According to DFT (r2SCAN), Si$_{3}$(BO$_{3}$)$_{4}$ (I$\bar{4}$3d, #220) has a calculated electronic band gap of 6.79 eV.
According to r2SCAN+rVV10, potassium beryllium iodide (KBe$_{6}$I$_{13}$) (R$\bar{3}$, #148) has a G-modulus of 11 GPa and an E of 28 GPa.
According to DFT (r2SCAN), ordered Hf$_{0.5}$Ti$_{0.5}$Ru$_{2}$Ge (R$\bar{3}$m, #166) has a calculated smallest direct gap of 0.28 eV.
According to DFT (r2SCAN), Sc$_{3}$Ti$_{5}$SbO$_{16}$ (C2/m, #12) (ISPIN = 1) has an average volume per atom of 12.5 Å³ per atom.
At the DFT (r2SCAN) level, the Co-Ni-Ir compound CoNi$_{2}$Ir$_{5}$ (P$\bar{4}$m2, #115) shows a maximum on-site magnetic moment of 1.91 μ_B, a magnetization of 0.00 T, an abs(P(E$_{F}$)) of 0.00 % and an E(lowest non-FM order) − E(FM) of -12 meV per magnetic atom.
At the HSE06+D3 level, calcium indium phosphide (CaIn$_{2}$P$_{2}$) (R$\bar{3}$m, #166) shows an average volume per atom of 23.6 Å³ per atom. Measurements on CaIn2P2 (P63/mmc) find a volume of 24.39 Å³/atom (90 K, diffraction).
At the DFT (r2SCAN) level, Sc5PS4 (Immm) shows an average volume per atom of 17.9 Å³ per atom.
At the DFT (r2SCAN) level, Fe3Ga2 (P4/mmm) shows an average volume per atom of 12.6 Å³ per atom.